Computed values

* In2Ga4P3Sb3 (space group Pmm2), neutral O interstitial, 24-atom cell: PBE density of states within about 0.4 eV of the Fermi level 0.045 states/eV per atom
* AgCuClBr (space group P3m1), (11-20) surface, 4.0 Å film: PBEsol surface energy 0.12 J/m2
* monoclinic HfMoN2Ti2 (space group C2, No. 5): PET-OMAD-S (machine-learned potential) volume 12.8 Å³/atom
* tetragonal AlSb (space group I-4m2, No. 119), (100) face, 10.9 Å thick: PW91 (remark: doubtful: it includes the strain energy of another functional's geometry) surface energy 0.37 J/m2
* orthorhombic Cl4MgNa2 (space group Pbam, No. 55): PBEsol+D3 (remark: doubtful: it includes the strain energy of another functional's geometry) formation energy -2.12 eV/atom
* tetragonal CdSe5Zn4 (space group I-4m2, No. 119), (100) face, 4.0 Å thick: PBE calculated band gap 2.51 eV [measured: Cd0.2Zn0.8Se (alloy, zincblende, F-43m): band gap = 2.37 eV (film, 300 K, spectroscopic ellipsometry)]
* monoclinic TaTe8Zr3 (space group P2/m, No. 10), atomically thin sheet, 2L: PW91 (remark: doubtful) density of states within about 0.2 eV of the Fermi level 0.469 states/eV per atom
* GaAlP2 (space group Pmc21): PBE+D3 (remark: doubtful: it includes the strain energy of another functional's geometry) formation energy -0.61 eV/atom
* monoclinic Ge4Mg3Te12Zn (space group Pm, No. 6): PBEsol formation energy -0.20 eV/atom
* TiWO4 (space group I-4m2): PBEsol density of states within about 0.2 eV of the Fermi level 0.307 states/eV per atom
* tetragonal AlInSb2 (space group P-4m2, No. 115), neutral Sb on the Al site (Sb(Al)), 32-atom cell, chemical potentials of the pure elements: WC (remark: doubtful: it includes the strain energy of another functional's geometry) formation energy 1.57 eV
* cubic Co3NiSi8 (space group Pm-3m, No. 221): PBE (remark: doubtful) density of states within about 0.4 eV of the Fermi level 0.289 states/eV per atom
* trigonal GeMgN2 (space group P3m1, No. 156), (11-20) face, 4.8 Å thick: SevenNet-l3i5+D3(BJ) (machine-learned potential) surface energy 1.59 J/m2
* orthorhombic Cu2GeSe3, (010) face, 17.8 Å thick: r2SCAN+rVV10 (remark: doubtful) density of states within about 0.2 eV of the Fermi level 0.134 states/eV per atom
* monoclinic Ge4S3Se5 (space group C2, No. 5), (100) face, 10.2 Å thick: PBE electron affinity 4.34 eV
* tetragonal O12Pb2SnSr2Ti2Zr (space group I4mm, No. 107): PBEsol (remark: doubtful) electron effective mass 0.72 m_e
* diamond-cubic Ge (space group Fd-3m, No. 227), (111) face, hydrogen-terminated film, 6.7 Å thick: PBE ionization potential 4.65 eV
* trigonal CdMgO3Zn (space group P3m1, No. 156): SevenNet-0 (machine-learned potential) (remark: without LO-TO splitting) highest zone-center phonon 507 cm-1
* BaHgO2 (space group R-3m), (11-20) surface, 8.4 Å film: PBE+D3(BJ) electron affinity 2.06 eV
* MoReS4 (space group Cm), sheet, 1 layer: vdW-DF-cx density of states within about 0.2 eV of the Fermi level 0.506 states/eV per atom
* tetragonal SiSn3 (space group P-4m2, No. 115): optB88-vdW volume 32.1 Å³/atom
* tetragonal AlInN2 (space group I-42d, No. 122), (110) face, 8.3 Å thick: HSE06@PBE calculated band gap 1.99 eV [measured: Al0.5In0.5N (alloy, wurtzite, P63mc): optical gap = 2.56 eV (film, sputtered on sapphire, degenerate n-type 10^20-10^21 cm-3, Burstein-Moss shifted)]
* tetragonal AlPS4 (space group I-4, No. 82), (100) face, 8.3 Å thick: r2SCAN electron affinity 4.39 eV
* YAl3N4 (space group Cmmm): PW91 calculated band gap 1.74 eV
* SeV, thin film exposing the (11-20) face, about 7 Å thick, with sulfur in place of the outermost selenium: r2SCAN (remark: doubtful) work function 4.29 eV
* B3 CTi, neutral Ti vacancy (V(Ti)), simulation box of 32 atoms: r2SCAN net spin moment of the cell 2 μB, largest spin moment on one atom 0.192 μB
* orthorhombic AlAsGa2Sb2 (space group Imm2, No. 44), (010) face, 6.4 Å thick: MACE-MPA-0 (machine-learned potential) surface energy 0.47 J/m2
* CsCd4As3 (space group R-3m), (11-20) surface, 4.5 Å film: r2SCAN calculated band gap 1.41 eV
* SrAlInS4 (space group Ama2): PBE electron effective mass 0.37 m_e
* CsCl-type AlRh, substitutional Pt on the Rh site (Pt(Rh)), 12.5% Pt doping: PBE (remark: doubtful) density of states within about 0.4 eV of the Fermi level 0.381 states/eV per atom
* PbSnO2 (space group P4/nmm), sheet, 1 layer: LDA (remark: doubtful) electron affinity 1.90 eV
* trigonal S2Se2TiZr (space group P-3m1, No. 164), substitutional Bi on the Se site (Bi(Se)), site fraction 1/8: LDA density of states within about 0.4 eV of the Fermi level 0.413 states/eV per atom